DFT results

hexagonal boron nitride, biaxial ε$_∥$ = +2%, (0001) plane by DFT (LDA) => calculated E$_g$ (direct) 3.240 eV; vs experiment: BN (hexagonal (h-BN), P63/mmc): smallest direct gap = 6.45 eV (film, doped, 300 K, photocurrent excitation spectroscopy)